CsAcSe₂ [P6₃/mmc], +0.8% biaxial strain in the (11-20) plane by hybrid DFT (HSE06) => calculated smallest valence-to-conduction band gap at the same k-point 3.480 eV
H4SnNCl3 [R3] by rVV10 (remark: doubtful: it relaxed to a cell whose proportions differ from the given one's by over 8%) => calculated smallest valence-to-conduction band gap at the same k-point 1.978 eV
CdZn₂S₂Se [I4̄m2] by PBEsol+D3(BJ) => calculated smallest valence-to-conduction band gap at the same k-point 1.181 eV
MgO [Fm-3m], -1% uniaxial strain along [001] by GW (G₀W₀@HSE06) => calculated smallest valence-to-conduction band gap at the same k-point 8.241 eV [experiment: unstrained MgO (Fm-3m): band gap = 7.83 eV]
K2ZnS2 [Ibam] by TM => calculated smallest valence-to-conduction band gap at the same k-point 2.854 eV [experiment: band gap = 3.9 eV (powder, diffuse reflectance)]
PbZn₄Te₅ [Imm2], on the lattice of HgZn4Te5 by GW (G₀W₀@r²SCAN) => calculated smallest valence-to-conduction band gap at the same k-point 2.059 eV
ordered Mg₀.₈₇₅Hg₀.₁₂₅O [Pmmm] by hybrid DFT (HSE06) => calculated smallest valence-to-conduction band gap at the same k-point 3.851 eV
K₂PtS₂ [Cmc2₁], at 4 GPa by evGW0@r²SCAN => calculated smallest valence-to-conduction band gap at the same k-point 3.561 eV